First-principles data

InBiS₃ (space group P2₁/m) by PET-OMat-S (machine-learned potential) => E_form -0.45 eV per atom
ordered Sc₀.₅Ga₀.₅N (space group P4/mmm) by PET-OMat-S (machine-learned potential) => E_form -0.93 eV per atom
In₆Se (space group R3̄m) by r2SCAN (remark: doubtful: the gap is so narrow that the bands may be crossed or inverted) => calculated min. direct gap 0.178 eV
MnBa₂PAs (space group Cmc2₁) by PBE => net spin moment 0.00 μB/atom
wurtzite BN, +2% biaxial strain in the (10-10) plane by PBE => volume 6.2 Å³/atom; vs measured: unstrained BN (F-43m): volume 5.91 Å³/atom (diffraction)
Ti₂ZrPb₃O₉ (space group Pmm2) by PET-OMat-S (machine-learned potential) => volume 14.3 Å³/atom
ordered Si₀.₅Ge₀.₅ (space group P6̄m2), -1% biaxial strain in the (10-10) plane by PBEsol (remark: without LO-TO splitting) => ω_max(Γ) 475 cm-1; vs measured: Si0.5Ge0.5 (diamond-type random alloy, Fd-3m): highest zone-centre phonon 490 cm⁻¹ (film, 300 K, Raman scattering)
In₃P₂Sb (space group I4̄m2) by rSCAN => volume 28.5 Å³/atom
ZrPb3S8, sheet by LAK => VBM depth below vacuum 7.06 eV
ordered KCd₀.₅Hg₀.₅Br₃ (space group P4/mmm), at 4.5 GPa by PET-MAD-S 1.6 (machine-learned potential) => volume 29.8 Å³/atom
t-ZrO₂, +3.38% shear strain between [110] and [001] by PBEsol => calculated min. direct gap 4.130 eV; vs measured: ZrO2 (tetragonal, P42/nmc): smallest direct gap 5.87 eV (film, nanostructure, 5 nm layers in Al2O3 nanolaminate, Al2O3 absorption subtracted, optical transmission and reflection)
Pt3Co2Ni (space group Cmmm) by PET-OMat-S (machine-learned potential) => E_form -0.10 eV per atom
Rh₅B₄ (space group P6₃/mmc), +2% uniaxial strain along [11-20] by PBEsol => density of states N(E) averaged over approximately E_F ± 0.4 eV 0.333 states/eV per atom, energy relative to the unstrained structure 2.503 meV per atom, uniaxial stress σ (positive in tension) 3.938 GPa
ordered W₀.₇₅Mo₀.₂₅O₃ (space group I4mm), +1% biaxial strain in the (001) plane by vdW-DF-cx => calculated band-gap energy 0.37 eV
ordered Ba₀.₅Sr₀.₅ZrS₃ (space group P6̄m2), on the lattice of BaSrTi2S6 by PBEsol => density of states N(E) averaged over approximately E_F ± 0.2 eV 0.239 states/eV per atom
demicheleite-(Cl) (BiSCl), +0.5% biaxial strain in the (001) plane by PBE+D3(BJ) => hole effective mass m_h* harmonically averaged over directions 0.752 mₑ, energy relative to the unstrained structure 0.132 meV per atom, average of the two in-plane principal stresses (tension taken as positive) 0.184 GPa
Mn3PtZn4 (space group Cmmm), spins ferromagnetic by PBEsol => volume 13.2 Å³/atom
RuMgO₃ (space group C2/c) by PBE => E_form -1.56 eV per atom
ordered W₀.₅Mo₀.₅SSe (space group P6̄m2), -4.5% biaxial strain in the (0001) plane, other dimensions held by PBE+D3(BJ) => wavenumber of the lowest-lying optical phonon at the Brillouin zone centre (negative if imaginary) 36.94 cm-1, mean high-frequency relative permittivity 13.95, zero-frequency electronic refractive index (directional average) 3.735
BiLiO₃ (space group R3̄), on the lattice of LiNbO3 by PBE => average nearest-neighbor distance ⟨d_NN⟩ 2.022 angstrom, ⟨d⟩ from the Bi site to its 3 NNs 2.063 angstrom
HfGeSiO₆ (space group P2) by PBEsol (remark: without LO-TO splitting) => ω_max(Γ) 1076 cm-1
MnP-type FeP, +3% biaxial strain in the (010) plane, other dimensions held by WC (remark: doubtful) => density of states N(E) averaged over approximately E_F ± 0.2 eV 0.203 states/eV per atom
FeCl₃, ultrathin sheet by LDA => calculated band-gap energy 0.44 eV
AgCrS2 (space group R3m), +2% biaxial strain in the (0001) plane by PBEsol (remark: without LO-TO splitting) => ω_max(Γ) 373 cm-1
NbZrHf₂O₈ (space group Pmm2), +1% biaxial strain in the (001) plane by PBE => lattice parameter a 3.627 angstrom, length of lattice vector b 3.627 angstrom, cell length c 10.36 angstrom, crystal density 8.153 g/cc, average nearest-neighbor distance ⟨d_NN⟩ 2.071 angstrom, shortest center-to-vertex distance in the O coordination polyhedron 2.054 angstrom
AuCu2Sn (space group Amm2) by PW91 => calculated band-gap energy 0.00 eV
RuFe (space group Fd3̄m) by r2SCAN (remark: not the ground state) => density of states N(E) averaged over approximately E_F ± 0.4 eV 1.008 states/eV per atom, spin polarization P close to the Fermi level 5.06 %, maximum site-projected spin moment 2.750 μ_B
V₂O₅ (space group C2/c), on the lattice of Nb2O5 by r2SCAN => calculated min. direct gap 2.495 eV; vs measured: unstrained V2O5 (Pmmn): smallest direct gap 2.3 eV (powder, diffuse reflectance)
Z-phase CrNbN, -1.5% biaxial strain in the (001) plane by r2SCAN => density of states N(E) averaged over approximately E_F ± 0.2 eV 0.334 states/eV per atom, energy relative to the unstrained structure 12.13 meV per atom, average of the two in-plane principal stresses (tension taken as positive) -11.98 GPa
BiSbSeTe2 (space group R3m) by PBE+D3(BJ) => volume 30.7 Å³/atom
NbTiHf₂N₄ (space group R3m) by PET-OMAD-S (machine-learned potential) => wavenumber of the lowest-lying optical phonon at the Brillouin zone centre (negative if imaginary) 103.8 cm-1
Li₂GeTeO₆ (space group R3) by PET-OMat-S (machine-learned potential) => volume 9.8 Å³/atom